{"compound": "PtSe2", "system": "sheet", "method": "SevenNet-l3i5 (machine-learned potential)", "average in-plane Young's modulus Y_2D [N/m]": 44.80}
{"compound": "AgCuSn2", "space_group": "#51", "method": "RPBE", "ΔH_f [eV/atom]": 0.04}
{"compound": "InP", "space_group": "#194", "method": "GFN1-xTB (tight binding)", "Hill-averaged shear modulus G_H [GPa]": 41.12, "E_VRH [GPa]": 107.3, "relative energy vs. the sphalerite-type polymorph [meV per atom]": 110.7, "Poisson's ratio (Voigt–Reuss–Hill average)": 0.304, "isotropic aggregate V_P [km/s]": 4.988, "polycrystalline shear wave velocity [km/s]": 2.645, "observed": "InP (F-43m): shear modulus 34.3 GPa (isotropic average of measured elastic constants), Young's modulus 86 GPa, longitudinal speed of sound 5.13 km/s, transverse speed of sound 3.1 km/s; InP (zincblende, F-43m): Poisson's ratio 0.37 (single crystal, 300 K, stress and strain within (111) plane, derived from measured elastic constants, ultrasound velocity)"}
{"compound": "M'-YTaO4", "method": "PBE", "volume [Å³/atom]": 12.5, "observed": "volume 12.25 Å³/atom (diffraction)"}
{"compound": "SiO2", "space_group": "#180", "method": "HSE06@PBE", "computed bandgap energy [eV]": 7.53, "observed": "SiO2 (amorphous, fused silica): band gap 9.0 eV (298 K)"}
{"compound": "V6Ni16GeSi6", "space_group": "#225", "method": "PBE", "ΔH_f [eV/atom]": -0.43}
{"compound": "tetradymite-type Sb2SeTe2", "system": "+2.4% uniaxial strain along [0001]", "method": "PBE+D3(BJ)", "lowest zone-center optical phonon frequency (negative if imaginary) [1/cm]": 47.41}
{"compound": "HfGeO4", "space_group": "#31", "system": "at 20 GPa", "method": "r²SCAN", "computed minimum direct energy gap [eV]": 3.549}
{"compound": "PbHfO3", "space_group": "Pm-3m", "system": "on the lattice of PbTiO3", "method": "revPBE", "computed bandgap energy [eV]": 2.55, "observed": "unstrained PbHfO3 (perovskite, Pbam): band gap 3.4 eV (optical measurement)"}
{"compound": "ordered MoS1.5Se0.5", "system": "freestanding sheet", "method": "PBE", "lattice parameter a [Å]": 3.217, "unit cell dimension b [Å]": 5.566, "⟨d_NN⟩ [Å]": 2.431, "thickness d from the bottommost to the topmost atom [Å]": 3.285}
{"compound": "CoFeNi6", "space_group": "#225", "method": "PET-OMat-S (machine-learned potential)", "Hill-averaged shear modulus G_H [GPa]": 93.49, "E_VRH [GPa]": 236.9, "elastic constant C11 [GPa]": 244.7, "elastic constant C12 [GPa]": 131.8, "elastic constant C44 [GPa]": 131.1}
{"compound": "SrPbRu2O6", "space_group": "#121", "system": "+1% biaxial strain in the (110) plane", "method": "PBEsol", "out-of-plane strain ε_⊥ for the (110) orientation [%]": -0.821}
{"compound": "TaMoTe4", "space_group": "#187", "method": "rev-vdW-DF2", "density ρ [g/cm^3]": 8.351, "⟨d_NN⟩ [Å]": 2.768, "lattice parameter a [Å]": 3.606, "lattice constant c [Å]": 13.90, "mean bond length between the Te site and its 3 nearest neighbours [Å]": 2.768}
{"compound": "ordered W0.5Mo0.5N", "space_group": "#164", "system": "+1.5% shear strain between [0001] and [1-100]", "method": "MACE-MPA-0 (machine-learned potential)", "ΔE vs. the undeformed cell [meV per atom]": 1.489, "shear stress τ [GPa]": 3.195}
{"compound": "ordered In0.5Ga0.5Te", "space_group": "#123", "method": "PBEsol", "lattice parameter a [Å]": 4.255, "lattice constant c [Å]": 5.975, "density ρ [g/cm^3]": 6.749, "⟨d_NN⟩ [Å]": 2.988}
{"compound": "clinoenstatite (MgSiO3)", "space_group": "#14", "method": "PBE+D3(BJ)", "remark": "doubtful", "directionally averaged hole effective mass (harmonic mean) [m₀]": 6.114}